Calculated properties

| crystal | space group | functional | bulk modulus [GPa] | experiment |
|---|---|---|---|---|
| hexagonal BaPt3Cu2 | P6/mmm | HSEsol | 145 | - |
| orthorhombic LuWO4 | Cmmm | DFT-PBEsol | 201 | - |
| CaB6 | Pm-3m | PET-MAD-S 1.6 (machine-learned potential) | 139 | bulk modulus = 170 GPa (powder, synchrotron XRD in a diamond anvil cell at room temperature) |
| tetragonal Ga2AsBi | I-42d | MACE-MPA-0 (machine-learned potential) | 47 | - |